monoclinic lanthanum yttrium oxide (space group C2/m, No. 12); r2SCAN; formation energy -3.7 eV per atom
monoclinic InLu3N4 (space group C2/m, No. 12), neutral native N interstitial (N_i), periodic cell with 32 atoms; PBEsol (remark: doubtful); calculated widest gap near the Fermi level 0.522 eV; calculated gap between filled and empty levels 0.000 eV
rhombohedral Al4AsGaP4 (space group R3m, No. 160); LDA; mean electron effective mass 0.33 electron masses
orthorhombic InN3ScY (space group Amm2, No. 38); PBE (remark: doubtful); hole mass (harmonic mean over directions) 0.685 m_e
hexagonal AlGaIn2O6 (space group P-6m2, No. 187), Pb substitutional on In (Pb_In), 1-in-6 replacement; PBE (remark: doubtful: the moment doesn't fit the electron count, so bands are partly filled on this k-mesh); net spin moment of the cell 0.694 μB; largest spin moment on one atom 0.167 μB
BiSSbTe2, 2D form; PBE+D3(BJ) (remark: doubtful); hole mass (harmonic mean over directions) 0.480 m_e
rhombohedral germanium selenide (space group R3m, No. 160), neutral Se-on-Ge antisite (Se_Ge), periodic cell with 32 atoms; PBE; mean outward shift of the defect site's first shell of neighbours 0.238 Å; largest shift of a host atom 0.239 Å
monoclinic Al5AsP4 (space group Cm, No. 8), neutral P vacancy (V_P) (site 1 of 2), 30-atom supercell, referenced to the pure elements; r2SCAN; formation energy 4.8 eV
orthorhombic Ir2Pd3(001) surface (space group Immm, No. 71), 6.8 Å thin film; PBEsol; calculated band gap 0.0 eV
tetragonal AgCl2Li(110) surface (space group P4/mmm, No. 123), 10.7 Å thin film; RPBE; calculated smallest direct gap 2.880 eV
Li2O (space group Fm-3m), (111) surface, 16.0 Å film; PBEsol (remark: doubtful: it includes the strain energy of another functional's geometry); surface energy 0.6 J/m²
rhombohedral zirconium nitride chloride (space group R-3m, No. 166), neutral native Cl interstitial (Cl_i), 24-atom supercell, referenced to the pure elements; PBE+D3(BJ); formation energy 2.7 eV
TaWMo (space group I4mm), (100) surface, 9.5 Å film; LDA (remark: doubtful: it includes the strain energy of another functional's geometry); surface energy 4.1 J/m²
3R-silver indium oxide(11-20) surface, 9.8 Å thin film; PBEsol; calculated band gap 0.4 eV [experiment: AgInO2 (R-3m): optical gap 2.1 eV (from a Tauc plot, at an unstated temperature, by diffuse reflectance, on a powder)]
rhombohedral InN2Sc (space group R-3m, No. 166), neutral In vacancy (V_In), 28-atom supercell, referenced to the pure elements; PBEsol (remark: doubtful); formation energy 4.8 eV
hcp scandium(0001) surface (space group P6_3/mmc, No. 194), 12.7 Å thin film; PBE (remark: doubtful: it includes the strain energy of another functional's geometry); surface energy 1.3 J/m²
cubic Cu3Pt (space group Pm-3m, No. 221); PBEsol; density of states within about 0.4 eV of the Fermi level 0.430 states/eV per atom
orthorhombic SSeTe4Y4 (space group Imm2, No. 44), Bi substitutional on Te (Bi_Te) (site 1 of 2), 1-in-12 replacement; LDA (remark: doubtful: it relaxed to a cell whose proportions differ from the given one's by over 8%); substitution energy 2.1 eV
rhombohedral GaInSe2 (space group R3m, No. 160); PET-MAD-S 1.6+D3(BJ) (machine-learned potential); elastic constant C44 10.37 GPa
monoclinic Hf3N6Nb2Ti(100) surface (space group C2/m, No. 12), 13.4 Å thin film; r2SCAN; density of states within about 0.2 eV of the Fermi level 0.332 states/eV per atom
rhombohedral SSb2SeTe (space group R3m, No. 160), 2D form, 3-layer; PBE+D3(BJ); calculated smallest direct gap 0.228 eV
monoclinic PtS4Sn (space group P2/m, No. 10); LDA; bulk modulus 54 GPa
tetragonal Hf2N2O (space group I4/mmm, No. 139), neutral N vacancy (V_N), periodic cell with 25 atoms; r2SCAN; calculated widest gap near the Fermi level 1.284 eV; calculated gap between filled and empty levels 0.000 eV
trigonal Br6MnNb (space group P-31m, No. 162); rev-vdW-DF2; largest spin moment on one atom 4.108 μB
Nb2CN (space group R-3m), (11-20) surface, 7.8 Å film; PBEsol; mean distance to the nearest neighbour 2.099 Å; distance between the film's outermost nuclei 6.354 Å; shortest distance between two atoms 2.073 Å
ceria (CeO2) (space group Fm-3m, No. 225), (111)-oriented surface, 6.2 Å thin film; PBEsol; surface energy 0.8 J/m² [experiment: CeO2 (Fm-3m): mean surface energy 0.86 J/m² (surface enthalpy, hydrated surface, averaged over facets, calorimetry on nanoparticles)]
rhombohedral CdO6Sn2Zn (space group R3, No. 146); PBEsol; bulk modulus 148 GPa
3C-germanium carbide; LDA; bulk modulus 197 GPa
WTaSe3Te (space group P3m1), neutral Te vacancy, 24-atom cell; vdW-DF-cx; density of states within about 0.4 eV of the Fermi level 0.358 states/eV per atom
trigonal SSe3TaW (space group P3m1, No. 156), neutral Ta vacancy (V_Ta), periodic cell with 24 atoms; PBE+D3(BJ); density of states within about 0.4 eV of the Fermi level 0.298 states/eV per atom
monoclinic AlAs8Ga5In2 (space group Cm, No. 8); r2SCAN; hole mass (harmonic mean over directions) 0.121 m_e; energy of mixing from In3Ga5As8 and Al3Ga5As8 in the Cm structure 5.514 meV/atom
4H-zinc selenide(10-10) surface, 10.4 Å thin film; HSE06@PBE; electron affinity 3.8 eV [experiment: ZnSe (F-43m): electron affinity 3.9 eV]